DFT results

La3RhSe2 [I4/mmm] | PET-OMat-S (machine-learned potential) | average volume per atom 28 Å^3/atom
La<sub>3</sub>Ag<sub>2</sub>NiGa<sub>2</sub>Sn [Imm2] | r2SCAN+rVV10 | average volume per atom 23 Å^3/atom
Mn<sub>2</sub>Co<sub>21</sub>B<sub>6</sub> [Fm-3m], +0.75% biaxial strain in the (001) plane | DFT-r2SCAN (remark: doubtful) | average volume per atom 10 Å^3/atom
USb (uranium antimonide) [Pm-3m] | DFT-HSE06 | average volume per atom 27 Å^3/atom; vs expt.: USb (Fm-3m): volume = 29.66 Å³/atom (diffraction)
CsMnCl<sub>3</sub> (cesium manganese chloride) [Pm-3m], +1.5% biaxial strain in the (001) plane | PET-OMat-S (machine-learned potential) | average volume per atom 28 Å^3/atom; vs expt.: unstrained CsMnCl3 (R3m): volume = 28.11 Å³/atom (diffraction)
Hf<sub>3</sub>Co<sub>2</sub>Cu<sub>3</sub> [P-62m] | SevenNet-0 (machine-learned potential) (remark: doubtful: it relaxed to a cell whose proportions differ from the given one's by over 8%) | average volume per atom 15 Å^3/atom
ScTaFeGe<sub>2</sub> [C2/m] | DFT-r2SCAN | average volume per atom 16 Å^3/atom
Ba<sub>2</sub>Sr<sub>2</sub>SnS<sub>5</sub> [P1] | DFT-PBEsol | average volume per atom 28 Å^3/atom
fcc vanadium | DFT-PBEsol | average volume per atom 13 Å^3/atom; vs expt.: V (Im-3m): volume = 13.85 Å³/atom (300 K, diffraction)
SnGeSSe<sub>3</sub> [P2<sub>1</sub>/m] | HSE06+D3 | average volume per atom 24 Å^3/atom
Y<sub>5</sub>ScSb<sub>6</sub> [C2/m], +1.5% biaxial strain in the (001) plane | PET-OMat-S (machine-learned potential) | average volume per atom 30 Å^3/atom
Ti5C4O [R-3m] | DFT-HSE06 | average volume per atom 10 Å^3/atom
CuAl2-type dichromium boride, at 1.5 GPa | DFT-HSE06 | average volume per atom 9 Å^3/atom; vs expt.: Cr2B (I4/mcm) at ambient pressure: volume = 9.67 Å³/atom (diffraction)
SnCd<sub>5</sub>S<sub>2</sub>Se<sub>4</sub> [C2/m] | PET-MAD-S 1.6 (machine-learned potential) | average volume per atom 23 Å^3/atom
SnS<sub>2</sub> (tin disulfide) [R-3m] | rev-vdW-DF2 | average volume per atom 23 Å^3/atom
TlAsP<sub>2</sub>O<sub>6</sub> [P2<sub>1</sub>] | DFT-PBEsol | average volume per atom 17 Å^3/atom
Ni<sub>3</sub>AgCuIn<sub>3</sub> [Pmm2] | SevenNet-0 (machine-learned potential) (remark: doubtful: it relaxed to a cell whose proportions differ from the given one's by over 8%) | average volume per atom 16 Å^3/atom
GeP (germanium phosphide) [Cmc2<sub>1</sub>] | SevenNet-0+D3(BJ) (machine-learned potential) (remark: doubtful: it relaxed to a cell whose proportions differ from the given one's by over 8%) | average volume per atom 21 Å^3/atom; vs expt.: GeP (C2/m): volume = 20.75 Å³/atom (90 K, diffraction)
Zr5Ta [P-62m] | DFT-PBEsol | average volume per atom 22 Å^3/atom
Cd<sub>2</sub>Zn<sub>4</sub>STe<sub>2</sub>Se<sub>3</sub> [Cm], -2% biaxial strain in the (001) plane | DFT-PBEsol | average volume per atom 25 Å^3/atom
FeCo<sub>5</sub>Al<sub>4</sub> [P4/mmm], at 15 GPa | EAM (force field) | average volume per atom 12 Å^3/atom
PtFe<sub>6</sub>Ni<sub>7</sub> [P4/mmm], at 1.5 GPa | EAM (force field) | average volume per atom 11 Å^3/atom
BaCaPH [P6<sub>3</sub>mc] | DFT-PBEsol | average volume per atom 26 Å^3/atom
RbCoF<sub>3</sub> (rubidium cobalt fluoride) [P4/mmm] | SevenNet-0 (machine-learned potential) | average volume per atom 14 Å^3/atom